Calculated properties

[LDA] orthorhombic CsTmZnTe3 (Cmcm): formation energy = -1.08 eV per atom
[GGA-PBEsol] chalcopyrite CdGeAs2: volume = 25.0 Å³ per atom
[rVV10] FeB-type YPt: formation energy = -1.28 eV per atom; vs observed: formation enthalpy = -208 kJ/mol (powder, direct synthesis calorimetry at 1473 K)
[r²SCAN] NaCl-type SrO: TO phonon at Γ = 214 cm⁻¹; vs observed: zone-centre TO phonon = 227 cm⁻¹
[r²SCAN] cubic SrF2 (Fm-3m): isotropic shear modulus = 36.3 GPa, isotropic Young's modulus = 93.7 GPa, isotropic Poisson's ratio = 0.293, elastic constant C11 = 129 GPa, elastic constant C12 = 48.5 GPa, elastic constant C13 = 48.5 GPa; vs observed: shear modulus = 34.6 GPa (fluorite, 300 K, Hill average of single-crystal constants, ultrasonic pulse), Young's modulus = 89.1 GPa (300 K, Hill average of single-crystal elastic constants), Poisson's ratio = 0.29 (cubic, 293 K, polycrystal average from single-crystal data), C11 = 124 GPa (single crystal), C12 = 43.05 GPa (fluorite, single crystal, 300 K, ultrasonic)
[revPBE+D3] alpha-CsCl (Pm-3m): volume = 37.0 Å³ per atom; vs observed: volume = 34.84 Å³/atom (diffraction)
[r²SCAN] 1:2 ordered perovskite Ba3MgNb2O9: cohesive energy = 6.30 eV per atom
[vdW-DF2] pyrite-type NiS2 (Pa-3) (remark: in its own antiferromagnetic order): magnetic moment = 0.00 μB per atom
[vdW-DF-cx] half-Heusler MnIrSn (remark: in its own antiferromagnetic order): magnetic moment = 0.00 μB per atom
[PBE+D3] zinc-blende SiC: longitudinal speed of sound = 12.1 km/s, transverse speed of sound = 7.67 km/s, Debye temperature = 1144 K; vs observed: longitudinal speed of sound = 11.2 km/s (cubic), Debye temperature = 1200 K (3C, 300 K); SiC (phase not stated): transverse speed of sound = 7.27 km/s
[AM05] β-GeS2 (remark: it relaxed far from the starting structure): computed least direct gap = 2.43 eV
[BLYP] Hf5Sn3 (P63/mcm): volume = 23.0 Å³ per atom; vs observed: volume = 21.79 Å³/atom (diffraction)
[RPBE] triclinic Ag6Mo10O33 (P-1) (remark: it relaxed far from the starting structure): volume = 20.6 Å³ per atom; vs observed: volume = 13.71 Å³/atom (diffraction)
[GGA-PBEsol] cubic LiCu3TiS4 (P-43m): formation energy = -0.86 eV per atom
[GGA-PBE] rhombohedral CrBr3: formation energy = -0.81 eV per atom; vs observed: formation enthalpy = -432.6 kJ/mol, or -1.121 eV/atom (298.15 K)
[rev-vdW-DF2] pyrochlore Yb2Ti2O7: spin moment of Yb = 0.77 μB; vs observed: ordered moment = 0.95 μB (for Yb, at 0.06 K, by neutron diffraction, on a powder)